Calculations on lutetium hafnium tantalum oxide (LuHf2TaO8) [Cmc21] with HSE06, on the structure from r²SCAN yield a high-frequency dielectric constant (HSE06) of 4.28. Calculations on sodium platinum selenide (Na2PtSe2) [Cmmm] with r²SCAN+rVV10 yield a net spin moment of 0.00 μ_B/atom. With PBE, we obtain for the Cr-Ir compound CrIr3 [P63/mmc] a V/N of 13.8 A^3/atom. Calculations on sodium hafnium fluoride (Na5Hf2F13) [C2/m] with r²SCAN yield a V/N of 13.1 A^3/atom. As measured, Na5Hf2F13 (C2/m) has a volume of 13.40 Å³/atom (293 K, diffraction).